Within GGA-PBEsol, SrRhNi (space group No. 74) is found to have a Debye temperature from elastic wave velocities of 308.5 K.
KAuS (space group Cmcm) was studied in PET-OMat-S (machine-learned potential) (remark: doubtful: it relaxed to a cell whose proportions differ from the given one's by over 8%), where its ΔE_f equals -0.79 eV per atom.
ordered AlAs0.625Sb0.375 (space group No. 160) was studied in PET-OMAD-S (machine-learned potential), where its lowest q = 0 optical phonon frequency ν_opt (minus sign if imaginary) equals 30.38 1/cm, its κ_l,avg (300 K) equals 22.85 W m⁻¹ K⁻¹, its lattice thermal conductivity κ_⊥ (normal to c) at 300 K equals 27.29 W m⁻¹ K⁻¹, its phonon thermal conductivity along the c-axis at 300 K equals 13.96 W m⁻¹ K⁻¹ and its direction-averaged lattice contribution to the thermal conductivity at 300 K with every element isotopically pure equals 23.02 W m⁻¹ K⁻¹.
PbSn2ZnS4 (space group No. 8) was studied in PET-MAD-S 1.6 (machine-learned potential), where its ΔE_f equals -0.62 eV per atom.
HfSi3C4 (space group No. 115) was studied in GFN1-xTB (tight binding), where its electron effective mass m* equals 0.78 m₀.
LuAl (space group No. 221) (-1.6% strain applied along the [001] axis) was studied in SevenNet-l3i5 (machine-learned potential) (remark: without LO-TO splitting), where its maximum zone-center phonon frequency (no LO-TO splitting) equals 238 1/cm.
Within AM05, Li2SrGeSe2S2 (space group Fmm2) is found to have a directionally averaged hole effective mass (harmonic mean) of 0.716 m₀.
Mg6BeSe3Te4 (space group No. 160) was studied in r2SCAN-L, where its electron effective mass m* equals 0.22 m₀.
Within rVV10, YGeTe3 (space group No. 162) (at the lattice parameters of ScGeTe3) is found to have a calculated energy band gap of 0.18 eV.
SnCl3 (space group No. 12) (pressurized to 6 GPa) was studied in PBEsol+D3 (remark: doubtful: the cells may differ in a second way, such as a distortion that only some of them made, so their differences needn't come from the stated change; without LO-TO splitting), where its maximum zone-center phonon frequency (no LO-TO splitting) equals 363 1/cm.
CaPdAu (space group No. 74) was studied in HSE12s, where its calculated energy band gap equals 0.00 eV.
Within GGA-PBEsol, InAlTe3 (space group No. 161) is found to have a V/N of 29.0 Å³/atom.
TaMoSiC3 (space group P3m1) was studied in optB88-vdW, where its V/N equals 12.5 Å³/atom.
Ba2SnPbO6 (space group C2/m) was studied in MACE-MPA-0 (machine-learned potential), where its lowest q = 0 optical phonon frequency ν_opt (minus sign if imaginary) equals 41.57 1/cm.
Within MACE-MPA-0 (machine-learned potential), Ti2CuAl3 (space group No. 166) (biaxial ε_∥ = +0.75%, (11-20) plane) is found to have a lowest q = 0 optical phonon frequency ν_opt (minus sign if imaginary) of 88.19 1/cm.
ordered Sc0.5In0.5N (space group No. 129) (biaxial ε_∥ = +0.75%, (001) plane) was studied in PBEsol on HSE06 bands + spin-orbit coupling, where its μ_e,⊥(300 K) along the strain-plane normal equals 0.001 cm2/V·s and its hole mobility perpendicular to the strained plane at 300 K equals 37.19 cm2/V·s.
Within LDA, V4InSiC2 (space group No. 187) (at the lattice parameters of V4InGaC2) is found to have a density of states N(E) averaged over approximately E_F ± 0.2 eV of 0.643 states/eV per atom.
Ta5Pt (space group C2/m) (+1.5% biaxial strain in the (100) plane, other dimensions held) was studied in EAM (force field) (remark: without LO-TO splitting), where its maximum zone-center phonon frequency (no LO-TO splitting) equals 154 1/cm.
MgTe (space group No. 166) (-1% strain applied along the [11-20] axis) was studied in rVV10 (remark: without LO-TO splitting), where its maximum zone-center phonon frequency (no LO-TO splitting) equals 246 1/cm.
Within GGA-PBEsol, ZrWAlC (space group No. 164) (remark: doubtful) is found to have an electron-phonon coupling strength λ of 0.369.
TiMnAu4 (space group No. 65) was studied in r²SCAN, where its density of states N(E) averaged over approximately E_F ± 0.4 eV equals 0.381 states/eV per atom, its near-E_F spin polarization equals 18.35 %, its highest zone-center phonon frequency of the computed cell equals 227.4 1/cm, its largest local magnetic moment (spin contribution) equals 4.349 Bohr magnetons and its mixing energy relative to MnAu2 and TiAu2 in the I4/mmm structure equals -8.849 meV/atom.
Within PET-MAD-S 1.6 (machine-learned potential), Al4GeHfO10 (space group No. 38) (remark: without LO-TO splitting) is found to have a maximum zone-center phonon frequency (no LO-TO splitting) of 887 1/cm.
When Mg3NSb (Pm-3m) is measured, the smallest direct gap is 1.3 eV (film, 295 K, optical absorption onset). Within PBEsol0, Mg3NSb (space group Pm-3m) (at 4 GPa) is found to have a calculated direct band gap of 2.209 eV.
Within PET-OMat-S (machine-learned potential), Hf2W3Pt (space group R-3m) is found to have a K_0 of 219 GPa.
Within PET-OMAD-S (machine-learned potential), Au3NbSe3Te (space group No. 160) is found to have a ΔE_f of -0.27 eV per atom.
Measurements on Mg0.5Zn0.5O (alloy, P63mc) find a band gap of 4.5 eV (film). Within HSE, ordered Mg0.5Zn0.5O (space group No. 166) is found to have a calculated direct band gap of 4.776 eV.
Within GGA-PBEsol, ZnAl6SiN8 (space group P-42m) is found to have a calculated energy band gap of 2.45 eV.
Within HSE, Na5Ge2 (space group No. 166) is found to have a ΔE_f of -0.04 eV per atom.
cubic Li3Sb was studied in PET-MAD-S 1.6 (machine-learned potential), where its ΔE_f equals -0.73 eV per atom.
CuPtF6 (space group No. 148) (-1% strain applied along the [0001] axis) was studied in SevenNet-0 (machine-learned potential), where its lowest q = 0 optical phonon frequency ν_opt (minus sign if imaginary) equals 96.99 1/cm.
CsSnSb (space group P3m1) was studied in HSE, where its calculated energy band gap equals 0.44 eV.
When unstrained Mg2GeO4 (Fd-3m) is measured, the volume is 10.01 Å³/atom (diffraction). Within HSE, Mg2GeO4 (space group No. 227) (+3% strain applied along the [001] axis) is found to have a V/N of 10.2 Å³/atom.